Calculations on Pb2SnTiO6 (Pmm2) with HSE yield a theoretical smallest direct gap of 3.087 eV.
Calculations on a sheet of WS2 with HSE06@PBE yield a theoretical smallest direct gap of 2.336 eV.
With GLLB-SC, we obtain for AlNbN2Br2 (Pm, #6) a theoretical smallest direct gap of 3.106 eV.
Calculations on thallium iodide (F-43m, #216) with GGA-PBEsol yield a theoretical smallest direct gap of 2.685 eV. Experiment gives TlI (Cmcm) a band gap of 2.8 eV.
With HSE06+D3(BJ), we obtain for Ga5P2As2Sb (Imm2) (on the lattice of Al5P2As2Sb) a theoretical smallest direct gap of 1.226 eV.
Calculations on In3P2As (I-4m2) with PBE0 yield a theoretical smallest direct gap of 1.645 eV.
Calculations on InGa3Se3S (P3m1, #156) (uniaxial [0001] strain of +0.5%) with PBE0 yield a theoretical smallest direct gap of 2.383 eV.
With r²SCAN, we obtain for SiCO4 (P2) a theoretical smallest direct gap of 7.332 eV.
Calculations on ordered GaP0.875As0.125 (R3, #146) (-2% equibiaxial strain in (0001)) with HSE06@PBE yield a theoretical smallest direct gap of 0.784 eV.
With WC, we obtain for BaCaZr2O6 (P4/mmm) a theoretical smallest direct gap of 3.493 eV.
Calculations on zinc-blende copper(I) bromide (uniaxial [111] strain of +2%) with WC yield a theoretical smallest direct gap of 0.396 eV. Measurements on unstrained CuBr (F-43m) find an optical gap of 2.97 eV (the lowest exciton, extrapolated to 0 K).
With HSE06@PBE, we obtain for beta-Ge3N4 (P63/m) a theoretical smallest direct gap of 3.430 eV.
Calculations on ordered MoS1.5Se0.5 (P3m1, #156) with PBE+D3(BJ) yield a theoretical smallest direct gap of 1.329 eV.
Calculations on wurtzite GaAs (P63mc) (-2.4% biaxial strain in the (0001) plane) with r²SCAN yield a theoretical smallest direct gap of 1.066 eV. In experiments on unstrained GaAs (zincblende, F-43m), the band gap is 1.42 eV (300 K, spectroscopic ellipsometry).
Calculations on Cd2ZnTe3 (I-4m2) (at 3 GPa) with HSE06@PBE yield a theoretical smallest direct gap of 1.850 eV.
With GGA-PBEsol, we obtain for Pb3CdSe2Te2 (R3m, #160) a theoretical smallest direct gap of 0.552 eV.
Calculations on ordered Se1.5S5.5As (P-1, #2) with HSE06@PBE yield a theoretical smallest direct gap of 1.568 eV.
With WC, we obtain for ordered In0.25Al0.75As (Cm, #8) (uniaxial [001] strain of +2%) a theoretical smallest direct gap of 0.960 eV.
With HSE03, we obtain for ZrTiO4 (P-4m2) a theoretical smallest direct gap of 3.767 eV. As measured, ZrTiO4 (alloy, Pbcn) has a band gap of 3.65 eV (diffuse reflectance at room temperature).
Calculations on BC2N (P222_1, #17) with HSE06@PBE yield a theoretical smallest direct gap of 3.384 eV.
With r²SCAN, we obtain for AlPO4 (I-4) (+2% biaxial strain in the (001) plane, other dimensions held) a theoretical smallest direct gap of 6.365 eV.
With GGA-PBE, we obtain for stishovite (silica) (P4_2/mnm, #136) a theoretical smallest direct gap of 4.867 eV. When SiO2 (P42/mnm) is measured, the optical gap is 8.75 eV (single crystal, 290 K, optical absorption threshold).
Calculations on ordered In0.25Ga0.75Te (P3m1, #156) with PBE0 yield a theoretical smallest direct gap of 1.573 eV.
With GGA-PBEsol, we obtain for InGa2Al2Sb5 (Imm2, #44) (+1% equibiaxial strain in (100)) a theoretical smallest direct gap of 0.158 eV.